DFT results

* weberite-type La3TaO7 in Cmcm, interstitial N: DFT-r2SCAN single-atom nitrogen binding energy in the host -3.35 eV, ΔV_rel(N_i) 11.7 Å3, net cell magnetic moment change ΔM for one added N atom 1 μB
* Zr5Pb3Sn in P63/mcm, (10-10) facet: RPBE (remark: on (10−10), nearest to Zr) RPBE energy barrier for dissociative chemisorption of H2(g) 0.06 eV
* GaSb7(PO4)8 in Cm: rev-vdW-DF2 net magnetic moment μ 0.00 μB/atom
* 1T-PtTe2: DFT-r2SCAN enthalpy of formation -0.43 eV atom⁻¹ [experiment: formation enthalpy = -81 kJ/mol (powder, 298.15 K, calorimetry)]
* ScPd3Au2 in Cmmm, (151) facet: DFT-r2SCAN WF 4.56 eV
* Pd5Se in C2/m, (111) facet: the study of adsorption in HSE06+D4 (starting from r²SCAN's structures) (remark: on one of two sides that nearly tie) HSE06-D4 adsorption energy of CH3 0.35 eV, E_ads(C) − E_ads(CH3) (HSE06+D4) 1.02 eV
* SmMnO3 in Pnma, Va_O[0], O-rich: DFT-r2SCAN ΔE_f 4.73 eV
* Cu3PSe2S2 in Pmn21: r²SCANh computed bandgap 1.59 eV
* U3Co2Ge7 in Cmmm: DFT-r2SCAN Wulff shape elongation 1.06, equilibrium crystal shape (ECS) flatness 1.085, weighted surface energy γ̄ (Wulff shape) 1.15 J/m^2, E_f of a 5 nm nanoparticle -0.225 eV atom⁻¹
* Rb2BaNb2O7 in C2/m: DFT-r2SCAN net magnetic moment μ 0.00 μB/atom
* Zr3NbC4 in R-3m, (01-18) facet: DFT-PBEsol WF 3.82 eV
* Cd3Te2S in Fdd2: r²SCAN+rVV10 cell volume per atom 31.0 Å^3/atom
* Hf3GeO8 in I-42m: DFT-r2SCAN cell volume per atom 10.8 Å^3/atom
* monazite HoPO4, (010) facet: DFT-r2SCAN surface energy 0.72 J/m^2
* La3CuGeSe7 in P63: DFT-HSE06 cell volume per atom 25.8 Å^3/atom [experiment: volume = 25.46 Å³/atom (diffraction)]
* Sc6Ir2O in P21/c: DFT-r2SCAN cell volume per atom 18.6 Å^3/atom